Simulation summary

With CAM-B3LYP, we obtain for Lu2S3 (space group Pnma) a calculated lowest direct bandgap of 4.290 eV and a median of the optical transition energies of 9.391 eV.

Calculations on Ni2Pd2TiHf2Sb4 (space group Pm) (under 16 GPa) with SCAN yield a calculated bandgap of 0.0 eV.

Calculations on TaTi3C2N2 (space group R-3m) ((10-10) plane strained biaxially by +2.25%, remaining dimensions unchanged) with GFN1-xTB (tight binding) yield a strain energy Es of 15.66 meV atom⁻¹ and an average in-plane stress (tensile positive) of 11.36 GPa.

Calculations on Hf2FePtSb2 (space group I-42d) (+2.4% biaxial strain in the (001) plane) with r2SCAN+rVV10 yield an electron band mass of 2.95 m0.

With r²SCAN, we obtain for Be3Hg2Se3Te2 (space group Cm) (+2% strain along the [010] axis, no transverse cell relaxation) an electron band mass of 0.15 m0.

Calculations on Ni3As2O8 (space group P-1) with GGA-PBEsol yield a volume per atom of 12 Å3/atom. As measured, Ni3As2O8 (Cmce) has a volume of 10.51 Å³/atom (diffraction).

Calculations on POI3 (space group Pmn21) (+0.5% uniaxial strain along [001]) with PET-MAD-S 1.6+D3(BJ) (machine-learned potential) yield a volume per atom of 37 Å3/atom.

With PET-OMat-S (machine-learned potential), we obtain for Zr3C4 (space group Immm) (remark: without LO-TO splitting) a highest optical phonon frequency at Γ of 1107 cm-1.

With SevenNet-l3i5 (machine-learned potential), we obtain for Cd3PbSe2S2 (space group P1) (P1 ordering, 50% unlike pairs) an energy relative to the Cm ordering with 64% unlike pairs of 12.25 meV atom⁻¹.

With HSE06, we obtain for Na2GeMoN4 (space group I-4) an elastic constant C13 of 64.38 GPa, an elastic constant C33 of 106.6 GPa, an elastic constant C44 of 58.02 GPa, a Poisson's ratio (Voigt–Reuss–Hill average) of 0.266, a speed of sound (longitudinal, polycrystalline) of 5.946 km s⁻¹ and a vt (polycrystal) of 3.360 km s⁻¹.

With SOGGA, we obtain for InB3NP3 (space group Pm) (under 12 GPa) a volume per atom of 11 Å3/atom.

Calculations on In2PAs (space group P-3m1) (P-3m1 order with 12% unlike pairs) with SCAN+rVV10 (remark: doubtful: it includes the strain energy of another functional's geometry) yield a formation energy of 0.0 eV per atom.

Calculations on C2H7ClN4O4S (space group P-1) with HSE06+D3 yield a volume per atom of 11 Å3/atom. In the lab, it shows a volume of 11.04 Å³/atom (295 K, diffraction).

Calculations on B20 cobalt monosilicide (space group P213) (+1.5% isotropic strain within the (110) plane) with r²SCAN yield a mass density of 6.734 g/cm3, a mean distance to the closest neighbouring atom of 2.301 Å, a shortest center-to-vertex distance in the Co coordination polyhedron of 2.289 Å, a largest Co–ligand distance in the first coordination shell of 2.741 Å and a lattice strain Δd/d0 of the (110) planes of -1.067 %. Experimentally, unstrained CoSi (P213) has a density of 6.58 g/cm³.

Calculations on bismuth antimonate (BiSbO4) (space group Cmmm) with HSE06 yield a calculated lowest direct bandgap of 3.110 eV.

With r²SCAN, we obtain for Sn2GeSi5 (space group Amm2) an electron band mass of 0.14 m0.

Calculations on CdMg2S2Te (space group Cmc21) with HSE06 yield a calculated bandgap of 3.1 eV.

With PET-OMat-S (machine-learned potential), we obtain for Cu3Pd2Co2 (space group Imm2) a volume per atom of 13 Å3/atom.

Calculations on PSiF7 (space group P-1) with LDA yield a volume per atom of 12 Å3/atom.

With GFN1-xTB (tight binding), we obtain for PdNb8 (space group Fmmm) a minimum optical phonon frequency ω_min at the Γ point (imaginary modes negative) of 52.37 cm-1.

With GGA-PBEsol, we obtain for Zr3PtGa5 (space group P-62m) a calculated bandgap of 0.0 eV.

With LDA, we obtain for AlRuCo (space group P3m1) (with the lattice vectors of CoAgAl) a net magnetization of 0.5 μ_B/atom.

Calculations on Mo3Co5 (space group P4/mmm) with EAM (force field) (remark: not the ground state; doubtful: it relaxed to a cell whose proportions differ from the given one's by over 8%) yield a shear modulus (VRH average) of 64.55 GPa, a Young's modulus (Voigt–Reuss–Hill average) of 172.1 GPa, an elastic constant C11 of 220.5 GPa, an elastic constant C12 of 153.9 GPa, an elastic constant C13 of 148.6 GPa and an elastic constant C33 of 204.6 GPa.

With HSE06+D3(BJ), we obtain for C2N4O4S3 (space group C2/c) a volume per atom of 15 Å3/atom. Measurements on C2N4O4S3 (C2/c) find a volume of 15.61 Å³/atom (293 K, diffraction).

Calculations on Pb3MgS2Se2 (space group R-3m) with B1WC yield a calculated bandgap of 0.7 eV.

With r²SCAN, we obtain for HfTiGa4Al6 (space group I-42m) a calculated bandgap of 0.0 eV.

With MACE-MPA-0 (machine-learned potential), we obtain for Pd6CrHf (space group P4/mmm) a volume per atom of 16 Å3/atom.

With PBEsol+SOC, we obtain for BaSrCrNbO6 (space group F-43m) (spins alternating (001) planes) (remark: doubtful: it includes the strain energy of another functional's geometry) a ΔE vs. ferromagnetic start of -77.03 meV per Cr atom.

Calculations on AlCo3Ti2 (space group Cmmm) with EAM (force field) yield a minimum optical phonon frequency ω_min at the Γ point (imaginary modes negative) of -71.05 cm-1.

With GGA-PBEsol, we obtain for Co6HfTiNbSi6 (space group Fmm2) a formation energy of -0.7 eV per atom.

Calculations on Sn3VS6Se2 (space group C2) with HSE06 yield a maximum local spin moment of 1.121 Bohr magnetons.

Calculations on W7Ge (space group I4/mmm) with r²SCAN yield a volume per atom of 16 Å3/atom.